Compound	Symmetry	Functional	Computed minimum direct band gap [eV]	Bandgap calculated with spin–orbit coupling (SOC) [eV]	Computed direct gap Eg,dir with spin-orbit coupling included [eV]	measured
Na2 O2 Se2 U1	C2/m	HSE06	2.04	1.61	1.67	-
Bi1 I1 Se1	Pnma	HSE06	2.20	1.39	1.43	band gap = 1.29 eV (powder, diffuse reflectance); Bi1 I1 Se1 (Pnma): smallest direct gap = 1.39 eV (film, room-temperature photoluminescence peak)